Calculated properties

MgAsO3 (space group R-3) / HISS+SOC / calculated smallest direct gap 4.128 eV
ScCo2Sn (space group Fm-3m), +3% biaxial strain in the (001) plane, other dimensions held / PET-OMat-S (machine-learned potential) / lowest optical phonon at the zone centre (negative if imaginary) 161.6 cm⁻¹
Cd₂Si₂P₃Sb (space group #5) / SevenNet-l3i5 (machine-learned potential) / volume 24 Å³ per atom
TiMnSn₂O₈ (space group #71) / HSE (remark: doubtful: it includes the strain energy of another functional's geometry) / formation energy -2.0 eV per atom
CsLaLuF₇ (space group #38) / SOGGA / volume 19 Å³ per atom
Bi₂ScAlO₆ (space group #146) / GGA-PBEsol / lowest optical phonon at the zone centre (negative if imaginary) 78.30 cm⁻¹ / mean electronic relative permittivity 6.247 / long-wavelength refractive index (mean over directions) 2.499 / birefringence (extraordinary less ordinary index) -0.072
ordered Sr₀.₅Ca₀.₅Se₂ (space group #5) / GGA-PBEsol / volume 26 Å³ per atom
Cd₂Mn₃SSe₄ (space group #160) / MACE-MPA-0 (machine-learned potential) (remark: not the ground state) / bulk modulus 44 GPa
K₅AuBr₄ (space group #12) / GW (G0W0 from HSE06) / calculated smallest direct gap 5.983 eV
Mo₆Sn₂O (space group #164) / LDA / calculated band gap 0.0 eV
Mg2AsN3 (space group Cmc21) / r²SCAN+D4 / electron effective mass 0.29 electron masses
LuCuO₂ (space group #166), +2% biaxial strain in the (10-10) plane / MS0 / volume 15 Å³ per atom
BaAgAuF₆ (space group #5) / r²SCAN+D3(BJ) / volume 17 Å³ per atom
CsRbMg2Cl6 (space group Fm-3m) / rev-vdW-DF2 / volume 26 Å³ per atom
SiGe3 (space group R3m) / MACE-MPA-0 (machine-learned potential) / lowest optical phonon at the zone centre (negative if imaginary) 58.41 cm⁻¹
Ag₃AlGa₂O₆ (space group #12), +2% uniaxial strain along [001] / BLYP / calculated smallest direct gap 1.208 eV
CaMnBr₅Cl (space group #1) / r²SCAN (remark: doubtful: it includes the strain energy of another functional's geometry) / formation energy -1.5 eV per atom
ZrGe (space group #63) / WC / density of states within about 0.2 eV of the Fermi level 0.359 states/eV per atom
Hf₂ZrTiO₈ (space group #44) / HSE / calculated band gap 4.3 eV
HgSe (space group #160) / GGA-PBEsol (remark: without LO-TO splitting) / highest zone-center phonon 172 cm⁻¹; vs experiment: HgSe (F-43m): highest zone-centre phonon = 133 cm⁻¹ (90 K, Raman scattering)
hexagonal Laves phase ZrAl₂ / GGA-PBEsol / volume 17 Å³ per atom
Sc₂CF₂ (space group #166), +0.75% biaxial strain in the (0001) plane / HSE06+D3 / lowest optical phonon at the zone centre (negative if imaginary) 174.8 cm⁻¹
MgLaPtGe₂ (space group #119) / GGA-PBEsol (remark: without LO-TO splitting) / highest zone-center phonon 301 cm⁻¹
TiSe₂ (space group #136) / GFN1-xTB (tight binding) (remark: doubtful: it relaxed to a cell whose proportions differ from the given one's by over 8%) / volume 21 Å³ per atom; vs experiment: TiSe2 (P-3m1): volume = 21.80 Å³/atom (diffraction)
Pd₂Ni₄ZnCd₅ (space group #139), at 4.5 GPa / r²SCAN / lowest optical phonon at the zone centre (negative if imaginary) 79.36 cm⁻¹
Al₂Sn₃SiO₁₁ (space group #1) / HSE06+D3(BJ) / electron effective mass 0.43 electron masses
BaSiN₂ (space group #122) / PBEsol+U / calculated smallest direct gap 2.438 eV; vs experiment: BaSiN2 (Cmce): optical gap = 4.1 eV (roughly, at an unstated temperature)
LuScTe2BrCl (space group Pmm2), +1.5% biaxial strain in the (001) plane / r²SCAN+D3(BJ) (remark: without LO-TO splitting) / highest zone-center phonon 268 cm⁻¹
Si5Ge3Sn2 (space group R3m), at 1 GPa / GGA-PBEsol / calculated band gap 0.0 eV
Lu₂IrNi₃ (space group #166), on the lattice of Sc2IrNi3 / r²SCAN / mean distance to the nearest neighbour 2.578 Å / mean distance from the Lu site to its 16 nearest neighbours 2.928 Å
NaLi₂MoF₆ (space group #148), +3% uniaxial strain along [0001] / HSE / magnetic moment 0.3 μB per atom
Sc₂Co₂Al (space group #71) / MACE-MPA-0 (machine-learned potential) / shear modulus (Hill average) 42.57 GPa / Young's modulus (Hill average) 112.5 GPa / Poisson's ratio (Hill average) 0.322 / longitudinal speed of sound in a polycrystal 5.750 km/s / transverse speed of sound in a polycrystal 2.947 km/s / elastic Debye temperature 390.8 K